Task: estimate the HSE06 hybrid DFT result for CuPtAl₃ (space group P2/c, monoclinic) (SL with (m, n) = (2, 2)).
Answer: atomic volume 15.5 Å3/atom

Task: estimate the r2SCAN meta-GGA result for MgCdScN (space group P2/m, monoclinic) (SL with (m, n) = (1, 1)).
Answer: atomic volume 18.1 Å3/atom

Task: estimate the r2SCAN meta-GGA result for gallium (Ga) (space group Cmcm, orthorhombic).
Answer: atomic volume 18.1 Å3/atom
As measured, Ga (Cmcm) has a volume of 18.68 Å³/atom (257 K, diffraction).

Q: What does DFT (PBEsol) give for InAl₂NP₂ (space group P3m1, trigonal)?
A: The atomic volume is 18.6 Å3/atom.

Q: What does PET-MAD-S 1.6 (machine-learned potential) give for ZrNbGa (space group P4/nmm, tetragonal)?
A: The atomic volume is 19.2 Å3/atom.

Q: What does r2SCAN meta-GGA give for Ba₂Ag₄Zn₂SiGe (space group Pmm2, orthorhombic) (SL with (m, n) = (1, 1))?
A: The atomic volume is 22.9 Å3/atom.

Task: estimate the r2SCAN meta-GGA result for TaPd2Ni (space group I4/mmm).
Answer: atomic volume 14.2 Å3/atom

Q: What does DFT (PBEsol) give for VSnO4 (space group Cmmm) (1 + 1 superlattice)?
A: The atomic volume is 10.9 Å3/atom.

Task: estimate the DFT (PBEsol) result for PdNi₃ (space group P6₃/mmc, hexagonal).
Answer: atomic volume 11.5 Å3/atom

Task: estimate the WC result for NaSrZnBi (space group F4̄3m, cubic).
Answer: atomic volume 28.7 Å3/atom

Q: What does PET-OMat-S (machine-learned potential) give for Au₂Zn₃Cu₃ (space group Pmmm, orthorhombic) (SL with (m, n) = (1, 1))?
A: The atomic volume is 14.3 Å3/atom.

Q: What does DFT (PBEsol) give for NbMo₂Al (space group P4/mmm, tetragonal)?
A: The atomic volume is 15.6 Å3/atom.

Q: What does optB86b-vdW give for Ta₆AlGa (space group Amm2, orthorhombic) (SL with (m, n) = (1, 1))?
A: The atomic volume is 17.2 Å3/atom.

Q: What does r2SCAN meta-GGA give for AlSb (space group P63/mmc)?
A: The atomic volume is 23.4 Å3/atom.
As measured, AlSb (F-43m) has a volume of 28.86 Å³/atom (diffraction).

Task: estimate the DFT (PBEsol) result for IrGe (space group P6₃/mmc, hexagonal).
Answer: atomic volume 16.0 Å3/atom
Experimentally, IrGe (Pnma) has a volume of 15.37 Å³/atom (diffraction).

Q: What does r2SCAN meta-GGA give for PdRhAl₄ (space group P4/mmm, tetragonal) (SL with (m, n) = (1, 1))?
A: The atomic volume is 16.8 Å3/atom.

Task: estimate the DFT (PBEsol) result for BaSr₂TeSeS (space group P1, triclinic) (SL with (m, n) = (1, 1)).
Answer: atomic volume 32.6 Å3/atom

Task: estimate the DFT (PBEsol) result for CsRbC₂N₂ (space group Pm, monoclinic) (SL with (m, n) = (1, 1)).
Answer: atomic volume 22.8 Å3/atom

Task: estimate the HSE06 hybrid DFT result for powellite (calcium molybdate).
Answer: atomic volume 13.1 Å3/atom
As measured, it has a volume of 12.99 Å³/atom (298 K, diffraction).

Q: What does CHGNet 0.3.0+D3(BJ) (machine-learned potential) give for TiGeO₄ (space group I4₁/a, tetragonal)?
A: The atomic volume is 9.8 Å3/atom.

Q: What does SOGGA give for TiMnCo₄Sn₂ (space group P4/nmm, tetragonal) (SL with (m, n) = (2, 2))?
A: The atomic volume is 13.1 Å3/atom.

Q: What does rigid-ion Morse (force field) give for BaSrTi2O6 (space group Pmm2) (1 + 1 superlattice) (remark: doubtful)?
A: The atomic volume is 12.4 Å3/atom.

Q: What does rev-vdW-DF2 give for ZrTaNbMoS₈ (space group Cm, monoclinic) (SL with (m, n) = (1, 1))?
A: The atomic volume is 19.6 Å3/atom.

Q: What does r2SCAN meta-GGA give for MgCu2SnSe2S2 (space group P2) (1 + 1 superlattice)?
A: The atomic volume is 22.2 Å3/atom.